First-principles data

* Ba6 Bi3 O2 (No. 139): DFT-HSE06 calculated bandgap 0.00 eV
* Co4 Ni4 Pt1 (No. 139), -2.4% strain applied along the [100] axis: DFT-PBEsol calculated bandgap 0.00 eV
* RbLiH2Br2Cl2 (C2): HSEsol calculated bandgap 5.57 eV
* As3 Ga7 N2 Sb2 (No. 160), at p = 2 GPa: DFT-HSE06 calculated bandgap 0.00 eV
* Fe3 Ru5 (No. 10): DFT-HSE06 calculated bandgap 0.00 eV
* Mo1 S8 Sn2 W1 (No. 156): r2SCAN0 (remark: doubtful: the step to a band edge, which was taken from another method's bands, may not hold here) calculated bandgap 1.05 eV
* C₂H₆Mg (No. 14): DFT (LDA) calculated bandgap 2.49 eV
* Sc3TiSn2N2 (P3m1), -1.6% biaxial strain in the (0001) plane: DFT-HSE06 calculated bandgap 0.00 eV
* kyanite (Al₂SiO₅), under biaxial strain of -3.6% in the (100) plane, other dimensions fixed: mBJ calculated bandgap 8.32 eV; vs measured: unstrained Al2SiO5 (kyanite, P-1): band gap 9.4 eV (300 K, normal-incidence specular reflectance)
* MgPb3S4 (C2/m): DFT (LDA) calculated bandgap 0.59 eV
* CoAl2 (I4/mmm), on the lattice of RuAl2: DFT-HSE06 calculated bandgap 0.00 eV
* O6 Pd1 Pt1 Se2 (No. 2): rev-vdW-DF2 calculated bandgap 0.89 eV
* Fe5Co6Ga (Cmmm), +2.25% shear strain between [001] and [010]: DFT-HSE06 calculated bandgap 0.00 eV
* Rh2Pt4In7Sn (Pm), -0.8% uniaxial strain along [100]: HSE12 calculated bandgap 0.00 eV
* CuAlTe2 (I-42d), -1.5% uniaxial strain along [001]: DFT-HSE06 calculated bandgap 2.20 eV; vs measured: unstrained CuAlTe2 (I-42d): band gap 2.06 eV
* anatase (TiO₂), -1% strain applied along the [100] axis: DFT-HSE06 calculated bandgap 3.77 eV; vs measured: unstrained TiO2 (anatase, I41/amd): band gap 3.21 eV (powder, UV-vis diffuse reflectance)
* Ca3 O1 Zn1 (No. 221), (110) biaxial strain, ε = -1%: DFT (LDA) calculated bandgap 0.00 eV
* B1 In4 P5 (No. 160): r2SCAN+SOC calculated bandgap 0.00 eV
* Ga1 Pu1 (No. 139), uniaxially strained by +2.25% along [110], zero transverse strain: DFT-PBEsol calculated bandgap 0.00 eV
* Mo1 S3 (No. 63): DFT-HSE06 calculated bandgap 0.00 eV
* TaNbB4 (P6/mmm): HSEsol+SOC calculated bandgap 0.00 eV
* FeMn3Ni3 (R3m), -1.6% uniaxial strain along [0001]: DFT-r2SCAN calculated bandgap 0.00 eV
* Ge5 In2 Sn3 Sr4 Zn6 (No. 42), keeping the Sr₄In₂Au₆Sn₃Ge₅ lattice: r2SCAN+SOC calculated bandgap 0.00 eV
* Pt2 S10 Sn3 (No. 164): DFT (LDA) calculated bandgap 0.31 eV
* NaTaF6 (P42/mcm): DFT-r2SCAN calculated bandgap 6.85 eV
* Cd4MgHgBe2Te8 (Imm2), +3.6% shear strain between [001] and [010]: DFT-HSE06 calculated bandgap 1.67 eV
* Al1 F6 Tl2 (No. 12): DFT-r2SCAN calculated bandgap 0.00 eV
* Cd3 Pb1 S2 Se2 (No. 1), P1-ordered, unlike-pair fraction 68%: DFT-HSE06 calculated bandgap 1.97 eV
* Li2MoO4 (Fd-3m): mBJ calculated bandgap 4.77 eV
* C2H4N2NiO4 (P21/c): HISS (remark: not the ground state) calculated bandgap 6.13 eV
* As1 B4 P3 (No. 121), -1% strain applied along the [001] axis: DD-RSH-CAM calculated bandgap 1.72 eV
* C₁₀H₆S₂ (No. 2), at p = 3 GPa: HSE06+D3(BJ) calculated bandgap 2.79 eV